Computed values

As$_{2}$Te$_{3}$ (space group No. 12); PBE+D3(BJ); volume 27.5 Å^3/atom [experiment: volume 28.45 Å³/atom (diffraction)]
TaWCo$_{6}$ (space group No. 187); PBE; unit cell dimension a 5.141 Å; lattice parameter c 4.133 Å; density 12.61 g/cm³; average nearest-neighbor distance ⟨d$_{NN}$⟩ 2.496 Å
AuCo2Sn (space group P-6m2), spins ferromagnetic; LAK (remark: doubtful: it includes the strain energy of another functional's geometry); formation energy from the elements 0.45 eV per atom
HfTiC2 (space group P4/mmm); PET-MAD-S 1.6 (machine-learned potential); formation energy from the elements -1.04 eV per atom
KBiTi$_{2}$O$_{6}$ (space group No. 123); PBEsol; volume 11.8 Å^3/atom
CdHgSSe (space group No. 156); r2SCAN; formation energy from the elements -0.47 eV per atom
GaAl$_{2}$N$_{3}$ (space group No. 71), (001) in-plane biaxial strain of -2%; HSE06@PBE; calculated bandgap energy 3.88 eV [experiment: GaAl2N3 (alloy, P63mc): band gap 4.87 eV (film, optical transmittance and reflectance)]
Tl2Hf2MnF14 (space group C2/m); r2SCAN; magnetic moment 0.26 μB per atom
Sr2TiSnO6 (space group I4/m), at 2 GPa; PBE; volume 12.8 Å^3/atom
MgCd$_{2}$ZnS$_{4}$ (space group No. 156), ε_[11$\bar{2}$0] = -1.2%, uniaxial; PBE; volume 24.0 Å^3/atom
TlAsGe$_{2}$N$_{4}$ (space group No. 82); PBEsol; density 7.208 g/cm³; average nearest-neighbor distance ⟨d$_{NN}$⟩ 2.005 Å; unit cell dimension a 5.166 Å; lattice parameter c 8.296 Å; average distance from the As site to its 4 nearest neighbors 2.283 Å
Sn$_{2}$S$_{3}$Se, nanosheet; HSEsol; calculated bandgap energy 1.80 eV
Sn3MoSe4Te4 (space group P3m1); RPBE; DOS near E$_{F}$ (about ±0.4 eV) 0.494 states/eV per atom
2H-SiC, (0001) in-plane biaxial strain of +1.5%; PBE; out-of-plane strain ε$_{⊥}$ for the (0001) orientation -0.262 %
perovskite CaTiO$_{3}$ (space group No. 62), uniaxially strained by +1% along [001], zero transverse strain; r2SCAN; calculated bandgap energy 2.84 eV [experiment: CaTiO3 (Pnma): band gap 3.4 eV (n-type)]
TiFeCoNi (space group No. 99), cell parameters taken from TiFeCoPt; PBE; magnetic moment 0.85 μB per atom